{"compound": "rhombohedral Ca₃Pd₂", "space_group": "R-3", "system": "neutral missing Ca atom (4-fold site), supercell of 30 atoms", "method": "DFT-HSE06", "DOS near EF (about ±0.4 eV) [states/eV per atom]": 0.370}
{"compound": "MgLaY", "space_group": "I4mm", "method": "DFT-r2SCAN", "DOS near EF (about ±0.4 eV) [states/eV per atom]": 1.164}
{"compound": "trigonal Nb₆InS₈", "space_group": "P3", "method": "r2SCAN-L", "remark": "doubtful", "DOS near EF (about ±0.4 eV) [states/eV per atom]": 0.318}
{"compound": "orthorhombic Hf₆Zr₂CN₇", "space_group": "Pmmm", "system": "B dopant on a N site (site 5 of 5), 1-in-14 replacement", "method": "DFT-r2SCAN", "DOS near EF (about ±0.4 eV) [states/eV per atom]": 0.240}
{"compound": "monoclinic Zr₆C₅", "space_group": "C2/m", "system": "N dopant on a C site (site 1 of 3), 1-in-15 replacement", "method": "DFT-r2SCAN", "DOS near EF (about ±0.4 eV) [states/eV per atom]": 0.265}
{"compound": "trigonal Hf₂NbS₃Te₃", "space_group": "P3m1", "system": "neutral missing Te atom (site 3 of 3), supercell of 36 atoms", "method": "HSE06+D3(BJ)", "DOS near EF (about ±0.4 eV) [states/eV per atom]": 0.395}
{"compound": "monoclinic Sn₄S₅Te₃", "space_group": "Pm", "system": "neutral missing Sn atom (site 2 of 4), supercell of 24 atoms", "method": "SG4", "DOS near EF (about ±0.4 eV) [states/eV per atom]": 0.216}
{"compound": "rhombohedral TlYbS₂", "space_group": "R-3m", "method": "TM", "DOS near EF (about ±0.4 eV) [states/eV per atom]": 0.508}
{"compound": "NiAs-type titanium monosulphide", "system": "Sn dopant on a Ti site, 1-in-18 replacement", "method": "DFT (LDA)", "DOS near EF (about ±0.4 eV) [states/eV per atom]": 0.694}
{"compound": "C54 titanium disilicide", "method": "r2SCAN+D3(BJ)-ATM", "DOS near EF (about ±0.4 eV) [states/eV per atom]": 0.333}
{"compound": "hexagonal CaYS₂", "space_group": "P6₃/mmc", "system": "Sr dopant on a Ca site, 1-in-8 replacement", "method": "HISS", "DOS near EF (about ±0.4 eV) [states/eV per atom]": 0.298}
{"compound": "trigonal Ag₃In₇Sn₂", "space_group": "P3m1", "system": "neutral In-on-Sn antisite defect (next to 3 Ag, 3 In and 6 Sn), supercell of 36 atoms", "method": "DFT (LDA)", "DOS near EF (about ±0.4 eV) [states/eV per atom]": 0.394}
{"compound": "rhombohedral CeC₃O₆H₃", "space_group": "R3m", "method": "r2SCAN+SOC", "DOS near EF (about ±0.4 eV) [states/eV per atom]": 0.224, "largest single-site spin moment (m_max) [μ_B]": 0.953, "highest atom-resolved orbital moment mL in absolute value [μ_B]": 0.268}
{"compound": "hexagonal Ti₂NAs", "space_group": "P6₃/mmc", "system": "Pb dopant on a Ti site, 1-in-16 replacement", "method": "DFT-PBEsol", "DOS near EF (about ±0.4 eV) [states/eV per atom]": 0.464}
{"compound": "monoclinic Sn₂Ge₁₃Si", "space_group": "Cm", "system": "neutral Sn self-interstitial, supercell of 32 atoms", "method": "DFT-PBEsol", "remark": "doubtful: it relaxed to a cell whose proportions differ from the given one's by over 8%", "DOS near EF (about ±0.4 eV) [states/eV per atom]": 0.144}
{"compound": "monoclinic ZrNi₃Ge₂Si₂", "space_group": "Pm", "method": "DFT-r2SCAN", "DOS near EF (about ±0.4 eV) [states/eV per atom]": 0.382}
{"compound": "orthorhombic Rh₅In₆", "space_group": "Immm", "method": "DFT-r2SCAN", "DOS near EF (about ±0.4 eV) [states/eV per atom]": 0.398}
{"compound": "orthorhombic Y₂Pt₅Cu₅", "space_group": "Pmmm", "system": "neutral Y-on-Pt antisite defect (next to 4 Cu, 5 Pt and 3 Y), supercell of 24 atoms", "method": "DFT-PBEsol", "DOS near EF (about ±0.4 eV) [states/eV per atom]": 0.421}
{"compound": "cubic MgHfZn₂", "space_group": "Fm-3m", "method": "DFT-PBEsol", "DOS near EF (about ±0.4 eV) [states/eV per atom]": 0.334}
{"compound": "rhombohedral WCo₄NiSi₉", "space_group": "R3m", "system": "neutral missing Si atom (site 2 of 9), supercell of 45 atoms", "method": "DFT-r2SCAN", "DOS near EF (about ±0.4 eV) [states/eV per atom]": 0.331}
{"compound": "HfZr3NbS10", "space_group": "P3m1", "system": "Sb substituting for S (site 7 of 10), 1 in 30", "method": "r2SCAN+D3(BJ)", "DOS near EF (about ±0.4 eV) [states/eV per atom]": 0.246}
{"compound": "tetragonal Y₈InSn₅", "space_group": "I-4", "system": "neutral missing Y atom (site 2 of 2), supercell of 28 atoms", "method": "r2SCAN+SOC", "DOS near EF (about ±0.4 eV) [states/eV per atom]": 0.581}
{"compound": "A15 Mo₃Al", "method": "mBEEF", "DOS near EF (about ±0.4 eV) [states/eV per atom]": 0.440}
{"compound": "monoclinic Ta₅Nb₂MoC₈", "space_group": "C2/m", "system": "neutral B at an interstitial site, supercell of 32 atoms", "method": "r2SCAN+SOC", "DOS near EF (about ±0.4 eV) [states/eV per atom]": 0.284}
{"compound": "6R-tantalum disulphide", "space_group": "R3m", "system": "Pt dopant on a Ta site (site 1 of 2), 1-in-8 replacement", "method": "r2SCAN+D3(BJ)", "DOS near EF (about ±0.4 eV) [states/eV per atom]": 0.505}
{"compound": "orthorhombic Ba₂CuGe₃", "space_group": "Fmmm", "system": "neutral Cu-on-Ge antisite defect (site 1 of 2), supercell of 24 atoms", "method": "rev-vdW-DF2", "DOS near EF (about ±0.4 eV) [states/eV per atom]": 0.475}
{"compound": "trigonal Ni₃CuAl₆", "space_group": "P3m1", "method": "DFT-PBEsol", "DOS near EF (about ±0.4 eV) [states/eV per atom]": 0.231, "G_VRH [GPa]": 91.98, "Young's modulus (Voigt–Reuss–Hill average) [GPa]": 225.3, "elastic stiffness c11 [GPa]": 250.8, "elastic stiffness c12 [GPa]": 83.48, "elastic stiffness c13 [GPa]": 67.79}
{"compound": "hexagonal GdCd₂", "space_group": "P6/mmm", "method": "PBEsol+SOC", "DOS near EF (about ±0.4 eV) [states/eV per atom]": 1.419, "largest single-site spin moment (m_max) [μ_B]": 6.852, "highest atom-resolved orbital moment mL in absolute value [μ_B]": 0.096}
{"compound": "LiYbW2O8", "space_group": "P2/c", "system": "neutral W vacancy, 48-atom cell", "method": "rVV10", "DOS near EF (about ±0.4 eV) [states/eV per atom]": 0.112}
{"compound": "D03 Fe₃Ge", "method": "TM", "DOS near EF (about ±0.4 eV) [states/eV per atom]": 0.834, "spin polarization near the Fermi level [%]": -8.44, "largest single-site spin moment (m_max) [μ_B]": 2.514, "observed": "Fe3Ge (Pm-3m): ordered moment = 2.2 μB (for Fe, by magnetisation measurements)"}
{"compound": "tetragonal YRh₂Zn₄", "space_group": "P4₂/mnm", "method": "BEEF-vdW", "DOS near EF (about ±0.4 eV) [states/eV per atom]": 0.439}
{"compound": "rhombohedral HfSnTaSe₆", "space_group": "R3", "method": "SCAN+rVV10", "DOS near EF (about ±0.4 eV) [states/eV per atom]": 0.226, "ΔH_mix relative to Hf₂TaSe₆ (R-3) and Sn₂TaSe₆ (R-3) [meV atom⁻¹]": 4.776}